First-principles data

LaFeO3 (Imma) by GGA-PBEsol => volume 11.2 Å³ per atom [measured: LaFeO3 (Pnma): volume 12.11 Å³/atom (diffraction)]
LaSi5 (Immm) by PET-OMAD-S (machine-learned potential) => volume 17.8 Å³ per atom
La3Ga2 (I4/mmm) by GGA-PBEsol => volume 26.8 Å³ per atom
Ga5PAs4 (Imm2) by PET-MAD-S 1.6 (machine-learned potential) => volume 22.3 Å³ per atom